Computed values

Within r²SCAN+rVV10, Ca₂CoSi [R3m] is found to have an EFG tensor eigenvalue V_zz for Co of 2.48 ×10²¹ V/m², a Co quadrupolar asymmetry parameter η_Q of 0.61, an abs(C_Q) for Co of 25.2 MHz, a maximum cobalt nuclear quadrupole resonance (NQR) frequency of 5.19 MHz, an EFG tensor eigenvalue V_zz for Si of 4.36 ×10²¹ V/m² and a Si quadrupolar asymmetry parameter η_Q of 0.05.

ZrPtCuIn [F4̄3m] was studied in r²SCAN, where its absorption cross section per particle volume (C_abs/V) for a small sphere immersed in water, 400 to 700 nm equals 13 μm²/μm³ and its absorption cross section per particle volume (C_abs/V) for a small sphere immersed in water, 700 to 1350 nm equals 3.4 μm²/μm³.

Within r²SCAN, Y₂Ni₂Ir₂P₃ [I4̄m2] is found to have an enthalpy of formation of -1.13 eV/atom.

Within r²SCAN+rVV10 shifted to the HSE06 gap, (NH₄)₂Si(NH₃)S₃·2NH₃ [P1̄] is found to have a direct absorption onset at α = 1 μm⁻¹ of 5.31 eV, a computed excess of the optical onset over the energy gap of 0.62 eV, a direct absorption onset at α = 10 μm⁻¹ of 5.63 eV, an α_dir(589 nm) of 0.00 per μm and an ideal solar conversion efficiency of a 0.5 micron thick PV cell without phonon-assisted absorption of 0.0 %.

SnV3O9 [Cc] was studied in HSE, where its computed band gap equals 1.79 eV.

Within r²SCAN+rVV10, NaLiHfTe₃ [P2₁/m] is found to have an abs(C_Q) for Li of 0.033 MHz, a maximum lithium nuclear quadrupole resonance (NQR) frequency of 0.017 MHz, an EFG tensor eigenvalue V_zz for Hf of -4.82 ×10²¹ V/m², a Hf quadrupolar asymmetry parameter η_Q of 0.24, an abs(C_Q) for Hf of 393 MHz and a maximum hafnium nuclear quadrupole resonance (NQR) frequency of 83.7 MHz.

Zn₃GaAlSe₆ [R3] was studied in r²SCAN, where its elastic shear modulus equals 26.1 GPa, its Young's modulus (Y) equals 66.0 GPa, its Poisson's ratio ν equals 0.26, its calculated density equals 4.83 g/cc, its K equals 45.9 GPa and its universal anisotropy index (5G_V/G_R + K_V/K_R − 6) equals 0.21.

CeRu4B4 [I41/acd] was studied in r²SCAN (remark: metallic, and in good metals electrons carry most of the heat), where its ratio of bulk modulus to shear modulus equals 1.92, its compressional wave velocity equals 6.90 km/s, its S-wave velocity V_S equals 3.83 km/s, its average elastic wave velocity v_m equals 4.26 km/s, its T_D equals 559 K and its glass limit of κ_lat equals 1.6 W/(m·K).

Within r²SCAN, PdPt₈Al₂ [C2/m] is found to have a d_NN(Pt–Al) of 2.59 Å and a d_NN(Pd–Pt) of 2.70 Å.

Ba₂Ag₂ZnO₂Se₂ [I4/mmm] was studied in r²SCAN, where its enthalpy of formation equals -1.59 eV/atom.

Within HSE, CuAlCl₄ [P4̄2c] is found to have a computed lowest direct bandgap of 4.63 eV and a computed energy gap including spin-orbit interaction of 4.45 eV. Experimentally, CuAlCl4 (P-42c) has an optical gap of 4.39 eV (powder, diffuse reflectance).

Within r²SCAN, Cu₃InCr₈S₁₆ [R3m] is found to have a volume of 17.7 Å³/atom.

Within HSE, Ba4CaMn2MoO12 [R3m] is found to have a computed lowest direct bandgap of 3.34 eV.

Within HSE, SrCmVO4 [Aem2] is found to have a computed band gap of 2.47 eV.

Within r²SCAN, Sm₅As₂O₁₀Cl [C2/m] is found to have a volume of 15.3 Å³/atom.

C₁₅H₁₄F₂N₂Si [P1̄] was studied in r²SCAN+rVV10, where its electron effective mass along a direction 11° from [100] equals 5.1 m_0 and its electron m* at 14° relative to the c axis equals 14 m_0.

Within r²SCAN, WPt₁₄Cu [P4/mmm] is found to have a reflectivity (450 nm) of 71 %, a reflectivity (550 nm) of 74 %, a reflectivity (633 nm) of 76 % and a reflectivity (650 nm) of 77 %.

Within r²SCAN+U, CuCoO₃ [R3̄] is found to have a ratio of bulk modulus to shear modulus of 1.87, a compressional wave velocity of 7.86 km/s, a S-wave velocity V_S of 4.39 km/s, an average elastic wave velocity v_m of 4.89 km/s, a T_D of 700 K and a glass limit of κ_lat of 2.1 W/(m·K).

Mg8Ga3Sn3 [P-1] was studied in r²SCAN, where its N(E_F) with SOC equals 0.37 per eV per atom.

LaMnInSe₃ [P2₁/m] was studied in r²SCAN+rVV10, where its EFG tensor eigenvalue V_zz for La equals -5.83 ×10²¹ V/m², its La quadrupolar asymmetry parameter η_Q equals 0.30, its abs(C_Q) for La equals 29.1 MHz, its maximum lanthanum nuclear quadrupole resonance (NQR) frequency equals 6.17 MHz, its EFG tensor eigenvalue V_zz for Mn equals 2.94 ×10²¹ V/m² and its Mn quadrupolar asymmetry parameter η_Q equals 0.41.

NaIn(SeO₃)₂ [Pnma] was studied in r²SCAN shifted to the HSE06 gap, where its refractive index n (λ → ∞) equals 1.82, its high-frequency dielectric constant equals 3.29, its 589 nm refractive index equals 1.85, its double refraction at long wavelengths equals 0.096, its birefringence Δn at 589 nm equals 0.104 and its Abbe number equals 36.

Eu(SO₄)F [Pnma] was studied in r²SCAN, where its oxygen 2p occupation number per atom equals 4.8, its oxygen 2p band centre (filled states only, valence band top at zero) equals -2.78 eV, its fluorine 2p occupation number per atom equals 5.5 and its fluorine 2p band centre (filled states only, valence band top at zero) equals -2.41 eV.

Fe₂Co₅Si [Pbam] was studied in r²SCAN, where its net magnetization equals 1.75 T and its spin polarisation P(E_F) equals -36 %.

Within r²SCAN, Y₂RuPd [P4/mmm] is found to have a ρλ along the worst axis of 14.6 ×10⁻¹⁶ Ω m².